Simulation summary

Task: estimate the EAM (force field) result for Zr2Ti2Ag in Cmmm.
Answer: volume 19.8 Å³ per atom

Task: estimate the HSE06 hybrid DFT result for Sn4Mo3ReW4 in Amm2, no. 38 (biaxially strained by -1.5% in the (100) plane).
Answer: volume 17.9 Å³ per atom

Task: estimate the PET-OMat-S (machine-learned potential) result for beta-molybdenum digermanide.
Answer: volume 15.4 Å³ per atom
Experiment gives MoGe2 (Pnma) a volume of 15.65 Å³/atom (diffraction).

Task: estimate the DFT (PBEsol) result for In4Co6PdAu in P3m1, no. 156.
Answer: volume 14.5 Å³ per atom

Q: What does PET-OMat-S (machine-learned potential) give for VTa2HfO8 in C222, no. 21?
A: The volume is 13.5 Å³ per atom.

Task: estimate the GAM result for In2TaTi3C2 in P3m1, no. 156.
Answer: volume 15.1 Å³ per atom

Q: What does DFT (PBEsol) give for Ti2Al2O7 in C2/c, no. 15?
A: The volume is 11.8 Å³ per atom.

Task: estimate the DFT (PBEsol) result for Sn2Pd2Au in Pmma, no. 51.
Answer: volume 18.6 Å³ per atom